Calculated properties

Within hybrid DFT (HSE06), the (10-10) surface of TiCu3Al2 (P63/mmc) (3.5 Å film) is found to have a density of states within about 0.2 eV of the Fermi energy of 0.611 states/eV per atom.

Within SCAN+rVV10, the TlRuF6 (11-20) surface (R-3m, rhombohedral) (film 11.6 angstroms in thickness) is found to have an electron affinity (EA) of 6.78 eV.

Within DFT (r2SCAN), ordered Sc1.5Al1.5NO3 (C2/m, monoclinic) is found to have a theoretical largest gap near EF of 3.381 eV and a theoretical HOMO-LUMO gap of 3.381 eV.

A thin (0001)-oriented layer of Zn3Ag3Mg (~9 Å thick, indexed on the ordered crystal's axes, outermost Ag replaced by Hg) was studied in hybrid DFT (HSE06), where its theoretical bandgap energy equals 0.00 eV.

Within DFT (r2SCAN), neutral antisite Nb on the Ti sublattice in MoTiNb2C4 (I-4m2, tetragonal) (32-atom cell, chemical potentials of the pure elements) is found to have an E_form of 0.91 eV.

ZnSnPSb (Cc) was studied in DFT (PBEsol), where its mean Sb–neighbor distance (4 nearest neighbors) equals 2.718 Å.

the Co2Ti3 (110) surface (P4/mmm, tetragonal) (film 6.2 angstroms in thickness) was studied in DFT (PBEsol), where its theoretical bandgap energy equals 0.00 eV.

the GaRh2V (110) surface (P4/mmm, tetragonal) (film 5.9 angstroms in thickness) was studied in DFT (r2SCAN), where its surface energy σ equals 2.15 J/m^2.

Al5ZrSc2 (I4/mmm, tetragonal) was studied in optB88-vdW, where its density of states within about 0.2 eV of the Fermi energy equals 0.537 states/eV per atom.

the ordered LaGa0.8Al0.2 (101) surface (P4/mmm, tetragonal) (film 14.6 angstroms in thickness) was studied in r²SCAN+SOC, where its density of states within about 0.2 eV of the Fermi energy equals 0.620 states/eV per atom.

L12 SnNi3 (Pm-3m, cubic) was studied in BLYP, where its density of states within about 0.4 eV of the Fermi energy equals 0.836 states/eV per atom.

Within DFT (r2SCAN), MgSe (I-43m) is found to have a K0 of 37 GPa. Experiment gives MgSe (Fm-3m) a bulk modulus of 62.8 GPa (powder, energy-dispersive X-ray diffraction under pressure).

Within DFT (PBEsol), a neutral vacancy on the Mg sublattice in MgRbBO3 (P213, cubic) (24 atoms per supercell) is found to have a theoretical largest gap near EF of 4.278 eV and a theoretical HOMO-LUMO gap of 0.000 eV.

ordered Hf0.25Zr0.75S1.5Se0.5 (P1, triclinic) was studied in HSE06+D3(BJ), where its theoretical largest gap near EF equals 1.189 eV and its theoretical HOMO-LUMO gap equals 1.189 eV.

Within vdW-DF-cx, the AlCu2Pd (110) surface (F-43m, cubic) (film 8.3 angstroms in thickness) is found to have an E_vac − EF of 4.76 eV.

FeNi2 (P-62m) was studied in DFT (r2SCAN), where its density of states within about 0.4 eV of the Fermi energy equals 0.797 states/eV per atom, its spin polarization near the Fermi level equals -66.22 % and its highest spin moment of any atom equals 3.020 μ_B.